Calculated properties

Task: estimate the PBEsol result for rutile-type iridium(IV) oxide.
Answer: volume per atom 11 Å3/atom
Experimentally, it has a volume of 10.68 Å³/atom (diffraction).

Task: estimate the PBEsol result for In2GaN3 (P-3m1).
Answer: volume per atom 12 Å3/atom

Q: What does PET-MAD-S 1.6 (machine-learned potential) give for Al3P2Sb (Imm2)?
A: The volume per atom is 23 Å3/atom.

Task: estimate the PET-MAD-S 1.6 (machine-learned potential) result for MgBe2N2 (P-3m1).
Answer: volume per atom 8 Å3/atom
When it is measured, the volume is 7.70 Å³/atom (diffraction).

Task: estimate the LDA result for B2NP (Amm2) (ε_[100] = -1.5%, uniaxial).
Answer: volume per atom 10 Å3/atom

Task: estimate the rSCAN result for InAl2As2Sb (I-4m2).
Answer: volume per atom 27 Å3/atom

Task: estimate the PBEsol result for antifluorite dilithium oxide.
Answer: volume per atom 8 Å3/atom
Experimentally, it has a volume of 8.22 Å³/atom (diffraction).

Task: estimate the GFN1-xTB (tight binding) result for Ga2AlAs3 (I-4m2) (ε_[100] = +0.75%, uniaxial).
Answer: volume per atom 23 Å3/atom

Q: What does LDA give for ordered BaMg2Sb1.5As0.5 (Cm)?
A: The volume per atom is 29 Å3/atom.

Task: estimate the PBEsol result for fluorite-type plumbous fluoride.
Answer: volume per atom 17 Å3/atom
As measured, PbF2 (Fm-3m) has a volume of 17.38 Å³/atom (diffraction).

Q: What does r2SCAN give for cubic BAs (F-43m) (at 6 GPa)?
A: The volume per atom is 13 Å3/atom.
In experiments on BAs (F-43m) at ambient pressure, the volume is 13.63 Å³/atom (diffraction).

Q: What does PBEsol give for thallium bismuth diselenide (R-3m)?
A: The volume per atom is 29 Å3/atom.

Q: What does LDA give for alpha′-Ag3In (Pm-3m) (at 2.5 GPa)?
A: The volume per atom is 17 Å3/atom.
Measurements on Ag3In (Pm-3m) at ambient pressure find a volume of 17.79 Å³/atom (diffraction).

Task: estimate the AM05 result for AlNbCP (P3m1).
Answer: volume per atom 16 Å3/atom

Q: What does PBEsol give for wurtzite gallium monoarsenide?
A: The volume per atom is 23 Å3/atom.
Measurements on GaAs (F-43m) find a volume of 22.59 Å³/atom (diffraction).

Q: What does PET-MAD-S 1.6 (machine-learned potential) give for 2H-SiC (P63mc) (-1.5% biaxial strain in the (0001) plane)?
A: The volume per atom is 10 Å3/atom.
Measurements on unstrained SiC (P63mc) find a volume of 10.34 Å³/atom (diffraction).

Q: What does PET-OMAD-S (machine-learned potential) give for alpha-zirconium (pressure: 1.5 GPa)?
A: The volume per atom is 22 Å3/atom.
Experimentally, Zr (P63/mmc) at ambient pressure has a volume of 23.28 Å³/atom (diffraction).

Q: What does SevenNet-0 (machine-learned potential) give for AuNi2Si (Fm-3m)?
A: The volume per atom is 13 Å3/atom.

Q: What does GFN1-xTB (tight binding) give for indium monophosphide (pressure: 8 GPa)?
A: The volume per atom is 24 Å3/atom.
In experiments on InP (F-43m) at ambient pressure, the volume is 25.41 Å³/atom (diffraction).

Task: estimate the PET-OMAD-S (machine-learned potential) result for ordered Ta0.5Nb0.5RuSb (P-4m2).
Answer: volume per atom 19 Å3/atom

Q: What does PBE+D3(BJ) give for GaAlO3 (R3m) (+0.5% biaxial strain in the (0001) plane)?
A: The volume per atom is 10 Å3/atom.

Q: What does PBEsol give for indium mononitride (biaxially strained by +4.5% in the (0001) plane)?
A: The volume per atom is 16 Å3/atom.
In the lab, unstrained InN (P63mc) shows a volume of 15.39 Å³/atom (diffraction).

Q: What does PBE give for MoRu5 (P-6m2)?
A: The volume per atom is 14 Å3/atom.

Q: What does PBEsol give for AlBP2 (R3m) (ε_[11-20] = -1%, uniaxial)?
A: The volume per atom is 16 Å3/atom.